First-principles data

| Crystal | Space group | System | Method | Computed band gap [eV] | experiment |
|---|---|---|---|---|---|
| In2Ga3N5 | I-4m2 | - | r²SCAN+SOC | 0.86 | In2Ga3N5 (alloy, P63mc): band gap 2.05 eV (film, optical transmission) |
| TiTa4 | #166 | -3.6% equibiaxial strain in (0001), other strain components zero | DFT (LDA) | 0.00 | - |
| Mg3ZnSe4 | #38 | +2% equibiaxial strain in (010), other strain components zero | DD-r²SCANH | 3.80 | - |
| Ag2Se (silver selenide) | #62 | - | DFT (LDA) | 0.00 | Ag2Se (β, orthorhombic, P212121): band gap 0.15 eV (bulk) |
| PdZn | #198 | - | hybrid DFT (HSE06) | 0.00 | - |
| SnSi3CGe3 | #25 | - | HISS+SOC | 0.86 | - |
| PdAs2 | Pnnm | - | r²SCAN+rVV10 | 0.00 | - |
| AgHgPSe4 | Pc | - | PBEsol+D3(BJ) | 0.83 | - |
| Pt2NiPdSi2 | P-4m2 | - | DFT (PBEsol) | 0.00 | - |
| CaBi2O4 | #166 | - | DD-r²SCANH | 3.87 | - |
| Ta2NbB6 | #191 | - | WC | 0.00 | - |
| ZnCd2HgS3Se | #6 | - | hybrid DFT (HSE06) | 1.41 | - |
| wurtzite magnesium selenide | - | - | DFT (r2SCAN) | 3.36 | MgSe (zincblende, F-43m): band gap 4.0 eV |
| AlBPSb | #156 | (0001)-plane biaxial strain: +1% | SCAN0 | 2.09 | - |
| Ru2Ni3Ag | #123 | - | hybrid DFT (HSE06) | 0.00 | - |
| VSnSSe3 | Cm | - | HSE06+D3(BJ) | 0.00 | - |